Within HSE, Cu2CeRbF8 (space group I422) is found to have a band gap by HSE06 of 1.85 eV.
tetragonal sodium tetrahydroborate (space group P42/nmc) was studied in GGA-PBE, where its bulk modulus equals 19 GPa. As measured, it has a bulk modulus of 22.2 GPa (tetragonal).
Within r²SCAN, LaCuO3 (space group Im-3) is found to have a magnetic moment of 0.0 μB/atom.
Co2GdB2 (space group I4/mmm) was studied in GGA-PBE, where its bulk modulus equals 141 GPa.
KSnP (space group P63mc) was studied in HSE, where its calculated band gap equals 1.5 eV.
Within r2SCAN+U, iron dititanate (space group P1) is found to have a largest atomic moment of 3.39 μB, a magnetisation of 0.00 T and a lead of parallel spins over the best other order of -19 meV per magnetic atom.
La2Co2O5 (space group Ima2) was studied in r2SCAN+U, where its magnetic moment equals 0.0 μB/atom.
GaInPt (space group P4/nmm) was studied in r²SCAN, where its density equals 10.71 g/cm³, its energy above competing phases equals 17 meV/atom, its cohesive energy equals 4.24 eV/atom and its states at Fermi level equals 0.35 per eV per atom.
BeAg2Br4 (space group I-42m) was studied in HSE, where its calculated least direct gap equals 3.74 eV.
Ge3As2Te3 (space group Cm) was studied in r2SCAN+rVV10, where its density equals 6.09 g/cm³, its cohesive energy equals 3.20 eV/atom and its states at Fermi level equals 0.025 per eV per atom.
ordered Cs0.5Rb1.5HgF2 (space group P4mm) was studied in r²SCAN, where its volume equals 26 Å³/atom.
Within HSE, beta-titanium(III) chloride is found to have a calculated least direct gap of 2.47 eV.
Within r2SCAN+rVV10, CoK2O2 (space group Cmcm) is found to have a formation energy of -1.3 eV/atom.
NaPbF3 (space group R3c) (compare: mixture) was studied in PBE against the same mixture, where its energy in PBE above the mixture of its competing phases equals -1 meV per atom.
Within HSE, ScLaN2 (space group P63/mmc) is found to have a magnetic moment of 0.0 μB/atom.
Tl3CuF6 (space group C2/m) was studied in r²SCAN, where its magnetic moment equals 0.0 μB/atom.
AgK2F6 (space group C2/m) (compare: mixture) was studied in RPBE, where its volume in RPBE equals 21.43 Å³ per atom, its formation energy in RPBE equals -1.771 eV per atom and its largest moment on an atom in RPBE equals 0.33 μB.
Within HSE, irarsite (IrAsS) (space group P213) is found to have a calculated least direct gap of 2.89 eV.
Within diffusion Monte Carlo on cohesion (with LDA's fixed nodes), Y3ScO6 (space group R-3) is found to have a cohesive energy by diffusion Monte Carlo of 7.23 eV per atom.
MnRhPd (space group P4/nmm) was studied in r²SCAN, where its volume equals 14 Å³/atom.
ScInTe2 (space group R-3m) was studied in r2SCAN+rVV10, where its density equals 5.72 g/cm³, its energy above competing phases equals 21 meV/atom, its cohesive energy equals 3.96 eV/atom and its states at Fermi level equals 0.13 per eV per atom.
Within HSEsol, ordered Mg0.75Cd0.25S (space group P-43m) is found to have a calculated least direct gap of 3.72 eV, a density of 2.85 g/cm³ and an energy above competing phases of 47 meV/atom.
alpha-strontium uranate was studied in GGA-PBE, where its magnetic moment equals 0.0 μB/atom.
ZnNi2Ce (space group R-3m) was studied in r²SCAN, where its volume equals 15 Å³/atom. As measured, ZnNi2Ce (P63/mmc) has a volume of 15.09 Å³/atom (293 K, diffraction).
Within r²SCAN, NbAgLi2O4 (space group I-42m) is found to have a magnetic moment of 0.0 μB/atom.
Within r²SCAN, Cs2LuAlO4 (space group P21) is found to have a calculated least direct gap of 4.22 eV.
Within HSE, TlGeTe3 (space group R-3) is found to have a calculated band gap of 0.1 eV.
Al2InP3 (space group Cmc21) was studied in HSEsol, where its calculated least direct gap equals 2.74 eV, its density equals 3.34 g/cm³ and its energy above competing phases equals 2 meV/atom.
Within r²SCAN, Sr3N2 (space group Immm) is found to have a volume of 24 Å³/atom.
Within r²SCAN, Al6Cr (space group P312) is found to have a density of 3.35 g/cm³, an energy above competing phases of 47 meV/atom, a cohesive energy of 3.64 eV/atom and a states at Fermi level of 0.39 per eV per atom.
Within r2SCAN+U, Cr3O8 (space group P-1) (metal: Li, role: cathode, start: crystal) (remark: the crystal is unstable) is found to have a mean voltage with Li down to 1.5 V of 3.29 V.
BiNa2KF6 (space group Pmn21) was studied in r2SCAN+rVV10, where its calculated least direct gap equals 5.07 eV.